Simulation summary

wurtz-stannite AgCd2GaS4
functional: PET-MAD-S 1.6 (machine-learned potential)
volume per atom: 23.4 A^3/atom
experiment: volume = 23.30 Å³/atom (293 K, diffraction)

FeCo2NiB4 in Pm, -4.5% (100) biaxial strain
functional: MACE-MPA-0 (machine-learned potential)
volume per atom: 7.4 A^3/atom

MgO in Fm-3m, +2.4% biaxial strain in the (111) plane
functional: DFT-LDA
volume per atom: 9.3 A^3/atom
experiment: unstrained MgO (Fm-3m): volume = 9.34 Å³/atom (diffraction)

InCoTeSe in P3m1
functional: DFT-LDA
volume per atom: 21.1 A^3/atom

HfTe2 in P63/mmc
functional: DFT-LDA
volume per atom: 28.2 A^3/atom

Al3InN4 in Cmmm
functional: DFT-LDA
volume per atom: 9.2 A^3/atom

L12 TaCo3 in Pm-3m
functional: SevenNet-0 (machine-learned potential)
volume per atom: 12.1 A^3/atom
experiment: volume = 12.36 Å³/atom (diffraction)

MoCrO3S3 in Pm, at a pressure of 1.5 GPa
functional: PET-OMAD-S+D3(BJ) (machine-learned potential)
volume per atom: 17.4 A^3/atom

PtPd4 in R-3m, -1% uniaxial strain along [0001]
functional: DFT (PBEsol)
volume per atom: 14.6 A^3/atom

Zr4In2BO in P-3m1
functional: RPBE
volume per atom: 19.3 A^3/atom

ordered Cd0.5Zn0.5Te in R3m
functional: PBE+D3(BJ)
volume per atom: 31.2 A^3/atom

NbMo in Cmmm
functional: DFT (PBE)
volume per atom: 16.8 A^3/atom